DFT results

DFT-LDA gives the (0001) facet of trigonal Te (P3₁21, #152) (9.9 Å thick film) a γ_surf of 0.59 J m-2.
DFT (PBE) predicts that HfZr3SSe7 (P3m1) has a calculated energy gap between occupied and unoccupied states of 0.152 eV.
DFT-LDA predicts that a neutral O interstitial in Re2C (P63/mmc) (24-atom cell) has a mean density of states in a window of roughly ±0.4 eV centred on EF of 0.361 states/eV per atom.
PET-OMAD-S+D3(BJ) (machine-learned potential) gives AsPI₆ (R3, #146) a V/N of 31.8 Å^3/atom.
DFT (PBE) predicts that a Bi_W center in ordered W₀.₅Mo₀.₅STe (P6̄m2, #187) (sublattice concentration 1/4) has a calculated energy gap between occupied and unoccupied states of 0.000 eV.
DFT-LDA predicts that a neutral Vac_O center (site 1 of 4) in ordered Mg₀.₂₅Zn₀.₇₅O (P3m1, #156) (relative to the pure elements, supercell of 32 atoms) (remark: doubtful: it includes the strain energy of another functional's geometry) has a formation energy E_f of 5.25 eV.
HSE06@PBE predicts that the (010) facet of Ga₂AsN (Cm, #8) (5.3 Å thick film) has a calculated direct gap Eg,dir of 2.298 eV.
RPBE predicts that the (110) facet of PbTe (Fm3̄m, #225) (18.1 Å thick film) has a calculated direct gap Eg,dir of 0.793 eV. Measurements on bulk PbTe (rocksalt, Fm-3m) find a smallest direct gap of 0.32 eV (300 K, direct).
PET-OMAD-S (machine-learned potential) predicts that HfN (P6₃/mmc, #194) has a V/N of 11.3 Å^3/atom. Measurements on HfN (Fm-3m) find a volume of 11.53 Å³/atom (diffraction).
PBE+D3(BJ) predicts that an ultrathin sheet of ordered InSe₀.₅S₀.₅ (P3m1, #156) (2 layers thick) has a cleavage energy Ecl of 0.31 J m-2.
DFT (PBEsol) predicts that a neutral Vac_N center (next to 3 Ge and 1 Si) in ordered Ge₂.₅Si₀.₅N₄ (F4̄3m, #216) (simulation box of 28 atoms) has a calculated maximum gap around the Fermi energy of 0.341 eV and a calculated energy gap between occupied and unoccupied states of 0.000 eV.
r2SCAN meta-GGA gives a neutral Vac_Ag center in AgAl₆ (C2/m, #12) (28-atom supercell, Al-rich conditions) (remark: doubtful: it includes the strain energy of another functional's geometry) a formation energy E_f of 0.89 eV.
LAK predicts that Cd₃F₂Br₂Cl₂ (Fmmm, #69) (remark: doubtful: it includes the strain energy of another functional's geometry) has an energy relative to the composition-weighted average of Cd₃F₂Br₄ and Cd₃F₂Cl₄ in their I4/mmm forms of -1.851 meV/atom.
DFT (PBE) gives the (100) surface of In2Ga3N2As3 (Imm2) (3.9 Å film) a ⟨dNN⟩ of 2.230 angstrom, a film thickness t from the outermost nuclear positions of 6.370 angstrom and a shortest interatomic contact of 1.851 angstrom.
DFT-LDA gives a neutral Si_Sn center in ordered Ge₀.₅SiSn₀.₅C (P3m1, #156) (simulation box of 24 atoms) a mean density of states in a window of roughly ±0.4 eV centred on EF of 0.125 states/eV per atom.
DFT (PBEsol) predicts that ordered In₀.₂Ga₀.₈Sb (R3m, #160) has a V/N of 29.8 Å^3/atom.